DFT results

We ran AM05+U on NpCl3 (space group P63/m) (uniaxial strain ε = +1.5% along [0001]) and found that its net moment is 1.00 μB/atom. We ran HSE12s on TaSn2S6 (space group R-3) and found that its computed band gap is 0.00 eV. We ran LDA on Pt4NiAg (space group P4/mmm) (spins ferromagnetic) and found that its density of states within about 0.4 eV of the Fermi level is 1.293 states/eV per atom, its spin polarisation near the Fermi level is -12.45 % and its largest spin moment on one atom is 0.605 μB. We ran SevenNet-0 (machine-learned potential) on layered perovskite Sr2Nb2O7 (space group Cmc21) (uniaxial strain ε = -1% along [100]) and found that its volume is 14.5 Å³/atom. Measurements on unstrained Sr2Nb2O7 (Cmc21) find a volume of 13.58 Å³/atom (diffraction). We ran GFN1-xTB (tight binding) on SiSn (space group F-43m) (+1.5% biaxial strain in the (111) plane) and found that its volume is 27.9 Å³/atom. We ran r2SCAN on Ni2AgCu5 (space group Pmm2) and found that its volume is 11.9 Å³/atom. When C6H14AgN4O12 (space group P-1) is calculated with rVV10, the energy of formation is -0.82 eV/atom. We ran HSE06+D3 on C8O4Te2 (space group Pnnm) and found that its longest distance from C to its first shell of neighbours is 1.490 Å. We ran optB86b-vdW on C8H6O4S2W (space group P-1) and found that its hole mass (harmonic mean over directions) is 3.821 m_e. When TiMoReS6 (space group Cm) (+3.6% uniaxial strain along [100]) is calculated with r2SCAN+D3(BJ), the lattice constant a is 15.80 Å, the lattice constant b is 3.191 Å, the lattice constant c is 6.996 Å, the density is 5.306 g/cm³, the mean distance to the nearest neighbour is 2.387 Å and the shortest distance from Mo to its first shell of neighbours is 2.394 Å. We ran ωB97X on hexagonal LiO (space group P63/mmc) (-4.5% biaxial strain in the (10-10) plane) and found that its computed band gap is 10.45 eV. In experiments on unstrained LiO (P63/mmc), the optical gap is 3.0 eV (powder, 295 K, UV/Vis diffuse reflectance). When POCl3 (space group Pmn21) (1.5 GPa) is calculated with GW (G₀W₀@HSE06), the computed smallest direct gap is 8.686 eV and the median energy of the optical transitions is 14.47 eV. When zinc-blende BeO is calculated with PBEsol, the density is 3.019 g/cm³, the mean distance to the nearest neighbour is 1.647 Å, the lattice constant a is 3.803 Å and the shortest distance from Be to another atom is 1.647 Å. In experiments on BeO (wurtzite, P63mc), the density is 3.03 g/cm³. We ran SCAN+rVV10 on Hf3Mn2Pd (space group P4/mmm) (+2% biaxial strain in the (110) plane, other dimensions held) and found that its density of states within about 0.2 eV of the Fermi level is 0.277 states/eV per atom. We ran PET-MAD-S 1.6 (machine-learned potential) on V2MoSe6 (space group P1) (ordered variant in P1) (remark: doubtful: it includes the strain energy of another functional's geometry) and found that its energy relative to the C2/m order is 5.840 meV/atom. When AgCa2GaTe4 (space group I-42m) is calculated with MACE-MPA-0 (machine-learned potential), the lowest optical phonon at the zone centre (negative if imaginary) is 22.61 cm⁻¹. When Ca2Ta2O7 (space group Fd-3m) (+1% uniaxial strain along [110], other dimensions held) is calculated with DD-RSH-CAM, the computed band gap is 4.54 eV. When C6H6 (space group Pbca) ((010) in-plane biaxial strain of +0.75%) is calculated with r2SCAN+D3(BJ), the longest distance from H to its first shell of neighbours is 1.084 Å and the strain normal to the (010) plane is -0.790 %. When In5Al3N4Sb4 (space group R3m) is calculated with HSE06, the energy of formation is 0.02 eV/atom. We ran r2SCAN on PbSnS2 (space group P4/mmm) and found that its volume is 25.6 Å³/atom. When BeZn2Se2Te (space group P3m1) is calculated with TM, the computed band gap is 0.94 eV. When NaTlRuF6 (space group F-43m) is calculated with PBEsol, the computed band gap is 0.00 eV. When AsSe (space group P21/c) is calculated with ωB97X, the computed band gap is 6.23 eV. Experiment gives AsSe (amorphous) an optical gap of 2.0 eV (approximate). We ran r2SCAN on WNb2Pt (space group Amm2) and found that its density is 14.04 g/cm³, its mean distance to the nearest neighbour is 2.756 Å, its lattice constant a is 4.351 Å, its lattice constant b is 8.858 Å, its lattice constant c is 6.932 Å and its mean distance from the Nb site to its 12 nearest neighbours is 2.904 Å.